Computed values

compound	space group	system	measured	method	remark	result
Sc2InAlO6	R3, #146	R3 order with 54% unlike pairs	-	MACE-MPA-0+D3(BJ) (machine-learned potential)	-	volume 11.1 Å³/atom
WCo2Ni2Si7	R3m, #160	+1% biaxial strain in the (0001) plane	-	PBEsol	-	strain normal to the (0001) plane -0.803 %
Al6PAs3Sb2	Pmm2	-1.2% uniaxial strain along [010]	-	LDA	-	energy relative to the unstrained cell 1.129 meV/atom; uniaxial stress, positive in tension -1.224 GPa
Li3TaO4	Pmn21	+0.5% uniaxial strain along [001]	unstrained Li3TaO4 (C2/c): volume 9.39 Å³/atom (diffraction)	PET-OMat-S (machine-learned potential)	-	volume 11.7 Å³/atom
CPb3	P-4m2, #115	+3% biaxial strain in the (001) plane, other dimensions held	-	PET-MAD-S 1.6 (machine-learned potential)	-	energy relative to the unstrained cell 12.63 meV/atom; mean in-plane stress, positive in tension 2.271 GPa
Mo2Ni3P	P63/mmc, #194	-1.5% biaxial strain in the (10-10) plane	-	WC	-	density of states within about 0.4 eV of the Fermi level 0.823 states/eV per atom
CoTe2	-	sheet, +1% biaxial strain in its plane	-	MS2	-	work function 5.36 eV
PbSnCTe	R3m, #160	+1% uniaxial strain along [11-20]	-	PBE	-	density of states within about 0.2 eV of the Fermi level 0.326 states/eV per atom
Y4As2Se3	P-6m2	-	-	r2SCAN	-	bulk modulus 60 GPa
CdSn5O6	-	2D slab, on the lattice of MgSn5O6	-	PBE+D3(BJ)+U	doubtful	electron affinity 3.41 eV
ordered Sn0.25Si0.75	P3m1, #156	-	-	GFN1-xTB (tight binding)	-	elastic constant C44 23.64 GPa
Hf2Si3C5	P3m1, #156	-	-	PET-OMAD-S+D3(BJ) (machine-learned potential)	-	volume 12.2 Å³/atom
LiBiF6	R-3, #148	-	-	PBEsol	doubtful	hole mass (harmonic mean over directions) 6.781 m_e
GaIn2Sb3	P3m1, #156	-	-	revPBE+D3(BJ)	doubtful: it includes the strain energy of another functional's geometry	formation energy 0.01 eV/atom
Ca2OsH6	Fm-3m, #225	+2% biaxial strain in the (110) plane, other dimensions held	-	PBEsol	-	computed smallest direct gap 2.588 eV
Li2TaNbS6	R3	-	-	PBE	-	volume 19.5 Å³/atom
NaBiS2	P4/mmm, #123	at 3 GPa	-	r2SCAN	-	volume 21.8 Å³/atom
BiSb3Se6	-	2D slab	-	LDA	-	electron affinity 5.17 eV
W6RhPt	P4/mmm, #123	+1% biaxial strain in the (001) plane	-	LAK	-	density of states within about 0.2 eV of the Fermi level 0.790 states/eV per atom
CuSnTeSe	R3m, #160	-	-	PBE+D3(BJ)	-	density of states within about 0.2 eV of the Fermi level 0.394 states/eV per atom; mean Fermi velocity 6.985 10⁵ m/s
SiGe2N4	P21/m, #11	+2% biaxial strain in the (010) plane	-	PBEsol	-	computed smallest direct gap 2.438 eV
SnSTe	P3m1, #156	at 4 GPa	-	r2SCAN+rVV10	-	computed band gap 0.00 eV
NbWReS6	-	2D slab, -1% uniaxial strain in its plane, at right angles to a shortest lattice vector	-	PBE	-	ionization potential 5.73 eV
TiVO4	Cmmm, #65	-	-	PBE	-	lattice constant a 6.518 Å; lattice constant b 6.578 Å; lattice constant c 2.906 Å; density 4.340 g/cm³; mean distance to the nearest neighbour 1.937 Å; shortest distance from O to its first shell of neighbours 1.928 Å